Computed values

* LiSbSeS (Pnma): r2SCAN+rVV10 modulus of rigidity 11 GPa, Young's modulus 28 GPa
* SbSiTe3 (R-3): HSE06+D3 calculated lowest direct bandgap 0.71 eV, calculated density 5.94 g/cm³; vs experiment: band gap 0.6 eV (powder, optical absorption edge)
* trigonal Gd<sub>5</sub>Rh<sub>11</sub> (P3m1, #156): r²SCAN modulus of rigidity 50 GPa, Young's modulus 136 GPa
* NiNb2O6 (P42/mnm): a search for hops corrected in HSE06 (with a learned potential, which alone relaxed some or all structures) (remark: here with no correction for the supercell's size) O vacancy migration barrier for 3D diffusion (HSE06) 1.33 eV